Computed values

## chalcopyrite cadmium tin diphosphide, +4.5% shear deformation between [001] and [100]
PBEsol results
lowest optical-branch frequency at the BZ center (negative for an imaginary mode): 55.84 cm^-1

## Ti4N3 (Cmmm)
HSE06 results
Debye characteristic temperature from elastic data: 719.8 K

## Ba4BiTeSBr (I-4m2)
rev-vdW-DF2 results
harmonic mean of the directional hole effective masses: 0.304 mₑ

## LiH4WNS4 (I-4)
LDA results
computed direct gap Eg,dir: 1.833 eV

## Pd2AgZn (P4/mmm), on the lattice of Au2AgZn
BLYP results
N(E) within ~0.2 eV of EF: 0.253 states/eV per atom

## ScAlF6 (Fm-3m)
PBEsol results
static εr: 6.1

## Si2CSn (Fmm2)
HSE06 results
computed direct gap Eg,dir: 0.486 eV
harmonic mean of the directional hole effective masses: 0.275 mₑ

## B7NP6 (I-4m2)
LDA results
remark: doubtful: it includes the strain energy of another functional's geometry
ΔEf: -0.40 eV/atom

## Y2ZnNi3 (R-3m)
PET-OMat-S (machine-learned potential) results
remark: without LO-TO splitting
maximum zone-center phonon frequency (no LO-TO splitting): 251 cm^-1

## TiMoRh3Co3 (P-4m2)
r2SCAN results
ΔEf: -0.18 eV/atom

## Cd2ZnSeTe2 (I-4m2)
PBEsol results
ΔEf: -0.44 eV/atom

## Y2S (P4/nmm), in the unit cell of Sc2S
LDA results
N(E) within ~0.2 eV of EF: 0.855 states/eV per atom

## Cd2GeSiP4 (I-4)
PBEsol results
mean high-frequency relative permittivity: 11.91
direction-averaged n(0): 3.451

## MgIrSb (F-43m)
PET-OMat-S (machine-learned potential) results
ΔEf: -0.39 eV/atom

## Au2CdZn (P4/mmm)
LDA results
ΔEf: -0.23 eV/atom

## Ag2CdGeS4 (I-42m)
PBEsol results
ΔEf: -0.35 eV/atom

## Sr2SbH (P4/nmm)
TASK results
electron effective mass m*: 0.53 mₑ

## SnPS3 (R-3), [11-20] axis strained uniaxially by -1%
rVV10 results
remark: without LO-TO splitting
maximum zone-center phonon frequency (no LO-TO splitting): 518 cm^-1

## Ti2Ag4Ni2B (I4/mmm), in the unit cell of Ti2Rh4Ni2B
HISS results
magnetization M: 0.45 μ_B/atom

## SnHgSe2 (R3m)
PBEsol results
ΔEf: -0.25 eV/atom

## TiAgB (Cmcm), +1.2% isotropic strain within the (100) plane
SCAN results
N(E) within ~0.2 eV of EF: 0.417 states/eV per atom

## LiNiP (P4/nmm)
r2SCAN results
ΔEf: -0.65 eV/atom

## Ag2PbSe2Te (Cmc2_1)
LDA results
N(E) within ~0.4 eV of EF: 0.428 states/eV per atom

## perovskite YRuO3, +1.6% isotropic strain within the (010) plane
PBEsol results
atomic volume: 11.3 Å³ per atom

## SrPbTe2 (R-3m)
r2SCAN results
remark: without LO-TO splitting
maximum zone-center phonon frequency (no LO-TO splitting): 125 cm^-1

## Sn2PtS4Se2 (C2/m), +1% biaxial strain in the (100) plane, other dimensions held
r2SCAN50 results
computed direct gap Eg,dir: 4.007 eV

## Cr6PdPtN2 (Fm-3m), +6.75% shear deformation between [001] and [110]
r2SCAN+rVV10 results
N(E) within ~0.2 eV of EF: 0.723 states/eV per atom
electron spin polarization in an energy window around EF: 32.84 %
largest local magnetic moment (spin contribution): 1.564 μB

## K2SrPb2Se4 (C2/m)
PBEsol results
lowest optical-branch frequency at the BZ center (negative for an imaginary mode): 32.31 cm^-1

## Hf2WSn3 (R-3m)
r2SCAN results
theoretical density: 11.85 g/cm^3
average nearest-neighbor distance ⟨dNN⟩: 2.883 Å
unit-cell edge length a: 5.771 Å
lattice parameter c: 13.07 Å
average of the 6 shortest interatomic distances from the Sn site: 2.838 Å

## 2H-CuAlO2 (P63/mmc)
rigid-ion Morse (force field) results
remark: without LO-TO splitting
maximum zone-center phonon frequency (no LO-TO splitting): 979 cm^-1
measured: CuAlO2 (delafossite, R-3m): highest zone-centre phonon = 767 cm⁻¹ (powder, Raman spectroscopy)

## WCo (Pmma), +0.75% isotropic strain within the (001) plane
PBEsol results
remark: without LO-TO splitting
maximum zone-center phonon frequency (no LO-TO splitting): 268 cm^-1

## LiSn (P2/m)
PBEsol results
ΔEf: -0.38 eV/atom
measured: LiSn (ζ): formation enthalpy = -70.2 kJ/mol